Simulation summary

formula, space group, method, remark, calculated band gap [eV], lab value
strontium tantalum oxide (SrTa2O6), "Pnma, #62", HSE, -, 4.82, band gap = 4.4 eV (orthorhombic)
LaAs, F-43m, r2SCANh, -, 2.12, -
strontium tantalum oxide (Sr3Ta2O8), "C2/c, #15", HSE, -, 5.62, -
Cs2F2I4Nb, "I4/mmm, #139", r2SCAN+rVV10, -, 1.60, -
Dy2O2(O2), P-3m1, HSE, 4f levels left out, 4.74, -
barium indium vanadium oxide (Ba2InVO6), "Fm-3m, #225", HSE, -, 3.11, -
Ta3Pd5Te2, Amm2, r²SCAN, -, 0.00, -
In2ONF, Ibca, r2SCAN+rVV10, -, 0.73, -
ClF4Li, "I-4, #82", HSE, -, 5.58, -
Hg3Te2Se, Imm2, HSE, -, 0.00, -
magnesium indium tin telluride (Mg3In2SnTe8), "P-4, #81", HSE, -, 1.13, -
luzonite AsCu3S4, -, HSE06+D3, -, 1.21, band gap = 1.2 eV
ordered Ga1.5Al0.5O3, "Cm, #8", r²SCAN, -, 3.46, "Ga1.5Al0.5O3 (alloy, monoclinic beta, C2/m): band gap = 5.15 eV (film, XPS energy loss onset)"
As4IrNi3Se4, "P1, #1", r²SCAN, -, 0.00, -
ZnAu2O4, I41/amd, HSE06+D3, -, 2.59, -
Cu2O3Si, "Cmc21, #36", B3LYP, -, 3.20, -